Computed values

Within PET-OMat-S (machine-learned potential), HfO2 (space group P42/nmc) (+0.5% uniaxial strain along [001]) is found to have an average volume per atom of 11.3 Å³/atom. Experimentally, unstrained HfO2 (P21/c) has a volume of 11.53 Å³/atom (diffraction).
Within LDA, vanadium aluminium carbide MAX phase (space group P6₃/mmc) (uniaxial strain ∥ [0001]: +3%) is found to have an average volume per atom of 11.7 Å³/atom.
Within PET-OMat-S (machine-learned potential), GeSb2S2Te2 (space group Cm) is found to have an average volume per atom of 30.9 Å³/atom.
Al₂SeS (space group P3̄m1) was studied in LDA, where its average volume per atom equals 22.4 Å³/atom.
Within rigid-ion Morse (force field), zirconium titanate (ZrTiO₄) (space group P2/c) is found to have an average volume per atom of 12.8 Å³/atom.
hexagonal GST147 was studied in rev-vdW-DF2, where its average volume per atom equals 31.6 Å³/atom.
CoNbSe₄ (space group P6̄m2) (-1% biaxial strain parallel to (0001)) was studied in rev-vdW-DF2, where its average volume per atom equals 19.4 Å³/atom.
3R-tungsten(IV) sulfide (space group R3m) was studied in PBE+D3(BJ), where its average volume per atom equals 17.4 Å³/atom. Experimentally, it has a volume of 17.74 Å³/atom (diffraction).
Within PBE, SiGe (space group I-4m2) is found to have an average volume per atom of 22.1 Å³/atom.
Within PBE, BNT (NaBiTi₂O₆) (space group C2/m) (+2% biaxial strain parallel to (100)) is found to have an average volume per atom of 16.1 Å³/atom.
Ge9SnSi2 (space group Cm) (+4.5% uniaxial strain along [010]) was studied in r²SCAN, where its average volume per atom equals 23.9 Å³/atom.
skippenite (Bi₂Se₂Te) (uniaxial strain ∥ [112̄0]: +0.8%) was studied in LDA, where its average volume per atom equals 29.1 Å³/atom. In the lab, unstrained Bi2Se2Te (R-3m) shows a volume of 29.43 Å³/atom (diffraction).
GeSiCSn (space group Pmm2) was studied in PBEsol, where its average volume per atom equals 18.0 Å³/atom.
Hf3SnO8 (space group P-43m) was studied in revPBE, where its average volume per atom equals 11.5 Å³/atom.
MoRe₂Se₄ (space group P1) was studied in PBEsol, where its average volume per atom equals 20.7 Å³/atom.
Within SCAN, α-CsPbI3 (space group Pm-3m) is found to have an average volume per atom of 50.6 Å³/atom. When CsPbI3 (Pnma) is measured, the volume is 47.46 Å³/atom (295 K, diffraction).
Within PBEsol, IrCuAl₄ (space group P4/mmm) is found to have an average volume per atom of 16.6 Å³/atom.
Within LDA, In4SeS3 (space group Pm) is found to have an average volume per atom of 23.0 Å³/atom.
Within LDA, rutile-type ruthenia (at 9 gigapascals) is found to have an average volume per atom of 9.8 Å³/atom. When RuO2 (P42/mnm) at ambient pressure is measured, the volume is 10.46 Å³/atom (diffraction).
NaBiF₂Br₂ (space group P4mm) (+2% biaxial strain parallel to (001)) was studied in PBE, where its average volume per atom equals 20.5 Å³/atom.
Sc₃Al₂N₅ (space group I4/mmm) was studied in PET-OMAD-S (machine-learned potential), where its average volume per atom equals 10.1 Å³/atom.
Within r²SCAN, SnO2 (space group Pbca) is found to have an average volume per atom of 12.6 Å³/atom. Measurements on SnO2 (P42/mnm) find a volume of 11.91 Å³/atom (diffraction).
CdSnO2 (space group P21/m) (at 6 GPa) was studied in PBE+D3(BJ), where its average volume per atom equals 15.8 Å³/atom.
Within PET-OMat-S (machine-learned potential), SnGe₅Se₂Te₄ (space group Cm) (uniaxial strain ∥ [001]: -2%) is found to have an average volume per atom of 27.3 Å³/atom.